{"formula": "tetragonal Pd2 Sn2 Sr1", "sg": "P4/nmm", "xc": "SCAN+rVV10", "density of states within about 0.2 eV of the Fermi level [states/eV per atom]": 0.453}
{"formula": "rhombohedral Cl1 H1 S1 Ti1", "sg": "R3m", "xc": "HSE06+BSE", "median energy of the optical transitions [eV]": 4.257}
{"formula": "trigonal C2 Cr1 N2 Nb3", "sg": "P3m1", "case": "no spin", "xc": "r²SCAN", "density of states within about 0.4 eV of the Fermi level [states/eV per atom]": 0.544}
{"formula": "rhombohedral Hg2 S3 Te1 Zn2", "sg": "R3m", "case": "+1% biaxial strain in the (11-20) plane", "xc": "SOGGA", "energy relative to the unstrained cell [meV/atom]": 1.150, "mean in-plane stress, positive in tension [GPa]": 0.909}
{"formula": "O3-NaScO2", "experimental value": "volume = 11.77 Å³/atom (diffraction)", "xc": "PET-OMat-S (machine-learned potential)", "volume [Å³ per atom]": 12}
{"formula": "triclinic Au3 In1 O6", "sg": "P-1", "xc": "r²SCAN", "remark": "doubtful: two programs disagree under PBEsol", "electron effective mass [electron masses]": 0.87}
{"formula": "CoCuBi", "sg": "F-43m", "xc": "r2SCAN+rVV10", "density of states within about 0.2 eV of the Fermi level [states/eV per atom]": 1.139, "mean Fermi velocity [10⁵ m/s]": 3.131, "spin polarisation near the Fermi level [%]": -65.17, "largest spin moment on one atom [μB]": 1.666}
{"formula": "Co5Al", "sg": "P-62m", "case": "+2% biaxial strain in the (0001) plane", "xc": "MS-PBEl", "magnetic moment [μB per atom]": 1.3}
{"formula": "scheelite-type LuVO4", "sg": "I41/a", "case": "+0.8% biaxial strain in the (001) plane", "xc": "PBEsol", "electron effective mass [electron masses]": 2.08}
{"formula": "Cr4PtPdNi2", "sg": "Cmmm", "case": "at 10 GPa", "xc": "r²SCAN", "density of states within about 0.2 eV of the Fermi level [states/eV per atom]": 1.032, "shear modulus (Hill average) [GPa]": 123.0, "Young's modulus (Hill average) [GPa]": 323.4, "Poisson's ratio (Hill average)": 0.315, "longitudinal speed of sound in a polycrystal [km/s]": 6.390, "transverse speed of sound in a polycrystal [km/s]": 3.322}
{"formula": "Si4AsN3O2", "sg": "P1", "case": "P1 order with 42% unlike pairs", "xc": "PBEsol", "formation energy [eV per atom]": -1.3}
{"formula": "monoclinic Mn1 O4", "sg": "P2/m", "case": "no spin", "xc": "LDA", "theoretical band gap [eV]": 0.0}